Calculated properties

Task: estimate the hybrid DFT (HSE06) result for IrTaV2 [#131].
Answer: calculated band-gap energy 0.00 eV

Task: estimate the DFT (r2SCAN) result for Bi2O7Sc2Sr [#155].
Answer: lattice parameter a 5.737 Å, cell parameter along the c axis 23.66 Å, density ρ 5.225 g/cm3 and mean nearest-neighbour distance 2.039 Å

Q: What does PET-OMAD-S (machine-learned potential) give for OSe5W2 [#139]?
A: The cell volume per atom is 25.8 A^3/atom.

Q: What does optB88-vdW give for AlCs2F8Ga [#139]?
A: The cell volume per atom is 16.0 A^3/atom.

Q: What does DFT (r2SCAN) give for cubic double perovskite MnO6Sr2W [#225]?
A: The highest Γ-point phonon frequency of the simulation cell is 850.8 cm⁻¹ and the maximum local spin moment is 4.271 μ_B.
As measured, MnO6Sr2W (P21/c) has an ordered moment of 4.54 μB (for Mn, 2.4 K, neutron powder diffraction).

Q: What does vdW-DF3-opt1 give for MgSe2Sr [#166]?
A: The cell volume per atom is 24.8 A^3/atom.

Task: estimate the PET-OMat-S (machine-learned potential) result for Al4GaN5 [#160].
Answer: lowest zone-center optical phonon frequency (negative if imaginary) 111.9 cm⁻¹, average lattice thermal conductivity at room temperature 120.5 W/(m·K), κph(300 K) perpendicular to the c axis 152.5 W/(m·K) and κl,avg (300 K, no isotope scattering) 124.7 W/(m·K)

Task: estimate the DFT (PBEsol) result for CdINaTe [#160] (remark: doubtful).
Answer: hole effective mass mh* harmonically averaged over directions 0.406 m₀

Q: What does revTPSS give for CuNaS [#187] (remark: doubtful: the gap is so narrow that the bands may be inverted)?
A: The hole effective mass mh* harmonically averaged over directions is 0.426 m₀.

Q: What does DFT (r2SCAN) give for CdMg2Te4Zn [#111]?
A: The hole effective mass mh* harmonically averaged over directions is 0.340 m₀.

Task: estimate the DFT (LDA) result for Mn2S6Sn [#164] (keeping the TiMn2S6 lattice).
Answer: magnetic moment per atom 0.64 μB per atom

Task: estimate the PET-OMat-S (machine-learned potential) result for CMgN2 [#122].
Answer: cell volume per atom 14.3 A^3/atom